First-principles data

When Hg2In2PaI6 (space group C2/m) is calculated with r2SCAN+rVV10, the volume per atom is 43 Å³ per atom.
When MnLa₂N₃ (space group No. 1) is calculated with DFT-r2SCAN, the volume per atom is 15 Å³ per atom.
We ran r2SCAN+U on Ca2Fe2O5 (space group Pbam) and found that its volume per atom is 12 Å³ per atom. Experiment gives Ca2Fe2O5 (Pnma) a volume of 12.40 Å³/atom (diffraction).
We ran DFT-r2SCAN on In₃CuMg₁₂ (space group No. 123) and found that its volume per atom is 21 Å³ per atom.
We ran DFT-r2SCAN on TlMnSe₂O₈ (space group No. 12) and found that its volume per atom is 16 Å³ per atom.
We ran DFT-r2SCAN on AlMg₃Ba₂ (space group No. 166) and found that its volume per atom is 32 Å³ per atom. Experiment gives AlMg3Ba2 (P63/mmc) a volume of 29.41 Å³/atom (293 K, diffraction).
We ran DFT-r2SCAN on GaSc (space group No. 123) and found that its volume per atom is 19 Å³ per atom. In experiments on GaSc (Cmcm), the volume is 19.98 Å³/atom (diffraction).
We ran r2SCAN+U+rVV10 on Cu₂YBr₆ (space group No. 15) and found that its volume per atom is 29 Å³ per atom.
We ran DFT-r2SCAN on VLa₂N₂ (space group No. 12) and found that its volume per atom is 18 Å³ per atom.
When Pt₃MnMg₂ (space group No. 65) is calculated with DFT-r2SCAN, the volume per atom is 15 Å³ per atom.
We ran DFT-r2SCAN on GaPdAg₂F₆ (space group No. 2) and found that its volume per atom is 13 Å³ per atom.
When Al₃RhLa₃Ge₂ (space group No. 189) is calculated with DFT-r2SCAN, the volume per atom is 23 Å³ per atom.
We ran DFT-r2SCAN on ZrCrAgS₄ (space group No. 74) and found that its volume per atom is 21 Å³ per atom.
When AlMn₄SiC₂ (space group No. 187) is calculated with DFT-r2SCAN, the volume per atom is 11 Å³ per atom.
We ran DFT-r2SCAN on URhTlS₃ (space group No. 63) and found that its volume per atom is 23 Å³ per atom.
We ran DFT-r2SCAN on Cu₃RuLa₂Ge₄ (space group No. 115) and found that its volume per atom is 18 Å³ per atom.
When PdNi₉Mn₂ (space group No. 123) is calculated with DFT-r2SCAN, the volume per atom is 11 Å³ per atom.
When Sr4AgIn12 (space group Im-3m) is calculated with DFT-r2SCAN, the volume per atom is 28 Å³ per atom.
We ran DFT-r2SCAN on RuFeSi₂ (space group No. 123) and found that its volume per atom is 11 Å³ per atom.
When In₃AgLa (space group No. 107) is calculated with DFT-r2SCAN, the volume per atom is 26 Å³ per atom.
When HfAgZn11 (space group C2/m) is calculated with DFT-r2SCAN, the volume per atom is 15 Å³ per atom.
When PtHo₂ (space group No. 62) is calculated with DFT-r2SCAN, the volume per atom is 24 Å³ per atom.
We ran r2SCAN+rVV10 on Mg₂K₂Se₂S (space group No. 12) and found that its volume per atom is 28 Å³ per atom.
When BiSnPd₂Sr (space group No. 129) is calculated with DFT-r2SCAN, the volume per atom is 24 Å³ per atom.